DFT results

tetragonal CdHgOTe in P4̄, +1.5% (001) biaxial strain; r2SCAN meta-GGA; lattice constant a 5.929 Å; lattice constant c 11.25 Å; density 7.671 g/cm³; mean distance to the nearest neighbour 2.394 Å; shortest distance from Cd to its first shell of neighbours 2.205 Å; longest distance from Cd to its first shell of neighbours 2.233 Å
tetragonal VMoNi₈ in P4/m; r2SCAN meta-GGA; lattice constant a 5.631 Å; lattice constant c 3.486 Å; density 9.259 g/cm³; mean distance to the nearest neighbour 2.474 Å; shortest distance from Ni to its first shell of neighbours 2.469 Å; longest distance from Ni to its first shell of neighbours 2.549 Å
Sr4Sc2C in I41/amd, at 3 GPa; r2SCAN meta-GGA; lattice constant a 5.406 Å; lattice constant c 31.32 Å; density 3.284 g/cm³; mean distance to the nearest neighbour 2.777 Å; shortest distance from C to its first shell of neighbours 2.540 Å; longest distance from C to its first shell of neighbours 2.710 Å
tetragonal ZrNbW₄Cr₂N₄ in I4mm, [001] axis strained uniaxially by +2.4%; r2SCAN meta-GGA; lattice constant a 4.291 Å; lattice constant c 15.55 Å; density 12.53 g/cm³; mean distance to the nearest neighbour 2.132 Å; shortest distance from Cr to its first shell of neighbours 1.966 Å; longest distance from Cr to its first shell of neighbours 2.008 Å
Zr2GeC MAX phase in P63/mmc; r2SCAN meta-GGA; lattice constant a 3.342 Å; lattice constant c 13.69 Å; density 6.696 g/cm³; mean distance to the nearest neighbour 2.456 Å
andalusite (Al₂SiO₅); HSE06 hybrid DFT; lattice constant a 7.790 Å; lattice constant b 7.895 Å; lattice constant c 5.556 Å; density 3.150 g/cm³; mean distance to the nearest neighbour 1.699 Å [experiment: a = 7.792, b = 7.896, c = 5.553 Å (back-reflection Weissenberg X-ray, on the paper's own axes), density 3.18 g/cm³ (andalusite, specific gravity of mineral)]
monoclinic NaHgSe in C2/m, [001] axis strained uniaxially by +1%; GGA-PBEsol; lattice constant a 7.295 Å; lattice constant b 5.355 Å; lattice constant c 8.491 Å; density 6.070 g/cm³; mean distance to the nearest neighbour 2.629 Å; shortest distance from Hg to its first shell of neighbours 2.511 Å
ZrCr6Ge6 in P6/mmm, -2.25% uniaxial strain along [0001]; r2SCAN meta-GGA; lattice constant a 5.036 Å; lattice constant c 8.049 Å; density 7.883 g/cm³; mean distance to the nearest neighbour 2.505 Å; shortest distance from Zr to its first shell of neighbours 2.772 Å; longest distance from Zr to its first shell of neighbours 3.219 Å
rhombohedral W₂MoSi₅C₈ in R3m; r2SCAN meta-GGA; lattice constant a 3.098 Å; lattice constant c 65.33 Å; density 6.424 g/cm³; mean distance to the nearest neighbour 1.917 Å
zircon-type lutetium vanadate; r2SCAN meta-GGA; lattice constant a 7.033 Å; lattice constant c 6.230 Å; density 6.248 g/cm³; mean distance to the nearest neighbour 1.800 Å; shortest distance from V to its first shell of neighbours 1.710 Å; longest distance from V to its first shell of neighbours 1.710 Å [experiment: a = 7.024, c = 6.232 Å (zircon type), density 6.23 g/cm³ (zircon type)]
MgHgMn2Te4 in R3m; HSE06 hybrid DFT (remark: not the ground state); lattice constant a 4.583 Å; lattice constant c 44.52 Å; density 5.199 g/cm³; mean distance to the nearest neighbour 2.790 Å
cubic perovskite BaNbO3 in Pm-3m, +1% biaxial strain in the (111) plane; r2SCAN meta-GGA; lattice constant a 4.115 Å; density 6.630 g/cm³; mean distance to the nearest neighbour 2.225 Å; shortest distance from Nb to its first shell of neighbours 2.058 Å; longest distance from Nb to its first shell of neighbours 2.058 Å; strain normal to the (111) plane -0.849 % [experiment: unstrained BaNbO3 (perovskite, Pm-3m): a = 4.093 Å (second of two samples, powder diffraction)]
SnGe3Se4 in R-3m; GGA-PBEsol; lattice constant a 3.994 Å; lattice constant c 39.35 Å; density 5.979 g/cm³; mean distance to the nearest neighbour 2.812 Å
TaNbSn4 in I422, +1.5% biaxial strain in the (110) plane; r2SCAN meta-GGA; lattice constant a 6.975 Å; lattice constant c 5.638 Å; density 9.069 g/cm³; mean distance to the nearest neighbour 2.923 Å; shortest distance from Sn to its first shell of neighbours 2.954 Å; longest distance from Sn to its first shell of neighbours 3.733 Å
tetragonal ferric antimonate in I4₁md, opposite spins on successive (001) layers; r2SCAN meta-GGA; lattice constant a 6.544 Å; lattice constant c 6.179 Å; density 6.065 g/cm³; mean distance to the nearest neighbour 1.979 Å [experiment: FeSbO4 (rutile, P42/mnm): density 6 g/cm³ (powder)]
Sc4BiSe3 in Pmmm, +1.2% uniaxial strain along [010]; r2SCAN meta-GGA; lattice constant a 3.942 Å; lattice constant b 5.700 Å; lattice constant c 7.942 Å; density 5.822 g/cm³; mean distance to the nearest neighbour 2.753 Å; shortest distance from Bi to its first shell of neighbours 2.850 Å
UPdSb2 in P4/nmm, +1% biaxial strain in the (001) plane; GGA-PBEsol; lattice constant a 4.347 Å; lattice constant c 9.334 Å; density 11.07 g/cm³; mean distance to the nearest neighbour 2.926 Å; shortest distance from Sb to its first shell of neighbours 2.750 Å; longest distance from Sb to its first shell of neighbours 3.227 Å
monoclinic Cd₄GeSiO₈ in P2/m, +2.4% (010) biaxial strain; HSE06 hybrid DFT; lattice constant a 5.596 Å; lattice constant b 2.932 Å; lattice constant c 9.872 Å; density 6.954 g/cm³; mean distance to the nearest neighbour 2.001 Å; shortest distance from Si to its first shell of neighbours 1.772 Å
α-perfluoromethane in C2/c; HSE06+D3; lattice constant a 8.522 Å; lattice constant b 4.309 Å; lattice constant c 8.379 Å; density 2.179 g/cm³; mean distance to the nearest neighbour 1.326 Å; β of the conventional cell 119.3 ° [experiment: a = 8.435, b = 4.32, c = 8.48 Å (diffraction, on the paper's own axes)]
monoclinic BaTi₂AlO₆ in Cm, [001] axis strained uniaxially by -2%; r2SCAN meta-GGA; lattice constant a 9.132 Å; lattice constant b 5.649 Å; lattice constant c 5.205 Å; density 5.345 g/cm³; mean distance to the nearest neighbour 1.966 Å; shortest distance from Ba to its first shell of neighbours 2.414 Å
triclinic W₂Mo₂Ni in P1, -1.5% (001) biaxial strain; r2SCAN meta-GGA; lattice constant a 3.155 Å; lattice constant b 5.176 Å; lattice constant c 5.011 Å; density 13.88 g/cm³; mean distance to the nearest neighbour 2.638 Å; shortest distance from W to its first shell of neighbours 2.634 Å
GeSi5 in P-3m1, +1% uniaxial strain along [0001]; r2SCAN meta-GGA; lattice constant a 3.868 Å; lattice constant c 19.14 Å; density 2.854 g/cm³; mean distance to the nearest neighbour 2.374 Å; shortest distance from Si to its first shell of neighbours 2.367 Å; longest distance from Si to its first shell of neighbours 2.411 Å
trigonal CdLaAu₂Zn₂ in P3̄m1; r2SCAN meta-GGA; lattice constant a 4.504 Å; lattice constant c 7.078 Å; density 10.36 g/cm³; mean distance to the nearest neighbour 2.771 Å; shortest distance from La to its first shell of neighbours 3.261 Å; longest distance from La to its first shell of neighbours 3.539 Å
monoclinic Na₆CdSn₂ in C2/m; r2SCAN meta-GGA; lattice constant a 10.25 Å; lattice constant b 5.457 Å; lattice constant c 9.352 Å; density 3.117 g/cm³; mean distance to the nearest neighbour 3.041 Å; β of the conventional cell 96.64 °